Simulation summary

- AlB3P2Sb2 (Cmm2, orthorhombic): DFT-HSE06 (remark: doubtful) calculated band gap 0.4 eV
- wurtz-stannite MgCu2SiSe4: DFT-r2SCAN calculated band gap 1.3 eV
- In2Ga6Se7S (P3m1): CAM-B3LYP calculated band gap 4.0 eV
- Ti2HfMo2 (R-3m): DFT-HSE06 calculated band gap 0.0 eV
- germanium(IV) selenide (P6_3mc, hexagonal), biaxial ε_∥ = -3%, (0001) plane: HISS (remark: doubtful) calculated band gap 0.2 eV; vs experiment: unstrained GeSe2 (amorphous): optical gap 2.24 eV (298 K, approximate)
- anticotunnite dilithium oxide: AM05 calculated band gap 5.8 eV; vs experiment: Li2O (Fm-3m): optical gap 6.6 eV (optical absorption)
- CdGaAlSTe3 (P1): DFT-HSE06 calculated band gap 2.4 eV
- CsRbGeBr4 (I4mm, tetragonal), biaxial ε_∥ = +1%, (110) plane: DFT-HSE06 calculated band gap 1.7 eV